Computed values

Rh2O3(II)-type indium oxide
functional: DFT (PBEsol)
G_Hill: 68.89 GPa
E_VRH: 182.5 GPa
expt.: In2O3 (phase not stated): Young's modulus = 160.03 GPa (film, 298 K, crystallised by plasma bombardment at -800 V bias, on glass, 30 nm indentation depth, nanoindentation)

palladium disulfide (PdS2) (Pa-3), on the lattice of PdSe2
functional: DFT (PBE)
wavenumber of the lowest-lying optical phonon at the Brillouin zone centre (negative if imaginary): 64.26 1/cm

cubic perovskite lead metastannate (Pm-3m)
functional: GW (G0W0@PBE)
computed band gap Eg: 2.2 eV
expt.: PbSnO3 (Fd-3m): band gap = 2.8 eV (powder, UV-vis diffuse reflectance)

ordered Hf0.5Zr0.5O2 (I4_1/a), +1.5% biaxial strain in the (001) plane
functional: DFT (PBEsol)
total energy per atom referenced to zero strain: 8.505 meV/atom
⟨σ∥⟩ (tension positive): 8.462 GPa

hexagonal lanthanum oxide, -2% uniaxial strain along [0001]
functional: DFT (PBE)
mean atomic volume: 16 Å³ per atom
expt.: unstrained La2O3 (Ia-3): volume = 18.62 Å³/atom (diffraction)

tin monoxide (SnO), isolated sheet, +4% uniaxial strain in its plane, at right angles to a shortest lattice vector
functional: HSE06@PBE
computed minimum direct band gap: 3.495 eV

manganese telluride (MnTe) (Fm-3m), +0.5% biaxial strain in the (111) plane
functional: DFT (PBE)
remark: not the ground state
magnetic moment: 2.1 Bohr magnetons per atom

Nb2ZrHfO8 (C222)
functional: HSEsol
computed band gap Eg: 0.0 eV